Crystal, Symmetry, measured, Theory, Atomic volume [Å³/atom]
MgCu, P4mm, -, DFT (PBEsol), 15.6
LiFe6Ge4, R-3m, volume = 13.13 Å³/atom (diffraction), DFT (PBEsol), 12.4
HfTiO4 (hafnium titanate), Pc, -, DFT (PBEsol), 10.7
InGaBAs3, P3m1, -, PET-OMAD-S (machine-learned potential), 21.2